compound  symmetry  case  functional  remark  volume [Å³ per atom]  experimental value
NiAs-type molybdenum mononitride  -  -  DFT-PBE  -  10.2  MoN (P63mc): volume 10.01 Å³/atom (diffraction)
NaH  Fm-3m  -1.5% biaxial strain in the (001) plane  DFT-PBEsol  -  13.5  unstrained NaH (Fm-3m): volume 14.53 Å³/atom (diffraction)
K₂V₅O₁₃ (potassium vanadium oxide)  I4mm  -  PBE+U  -  17.4  -
Ru₃Ni₃P₄ (ruthenium nickel phosphide)  Pmm2  uniaxial [001] strain of +0.8%  MACE-MPA-0 (machine-learned potential)  -  12.8  -
HfTi₃C₃N  R3m  -  GFN1-xTB (tight binding)  -  10.1  -
SnSi₅C₆  P3m1  (0001) biaxial strain, ε = -1.6%  DFT-PBE  -  11.1  -
SrNi₂Ge₂ (strontium nickel germanide)  I4/mmm  uniaxial [001] strain of +1%  DFT-PBE  -  18.3  -
RuCo₂NiSi₈ (ruthenium cobalt nickel silicide)  R3m  (0001) biaxial strain, ε = +0.75%  DFT-PBE  -  13.6  -
Sn5C4Ge  R3m  -  AM05  -  18.6  -
4H-elemental silicon  P6₃/mmc  -  DFT (LDA)  -  19.5  Si (Fd-3m): volume 20.02 Å³/atom (diffraction)
AlB₃As₄  Imm2  -  GFN1-xTB (tight binding)  doubtful: it relaxed to a cell whose proportions differ from the given one's by over 8%  16.7  -
ZrTa₂ intermetallic  I4/mmm  uniaxial [001] strain of -3%  PET-MAD-S 1.6 (machine-learned potential)  -  19.8  -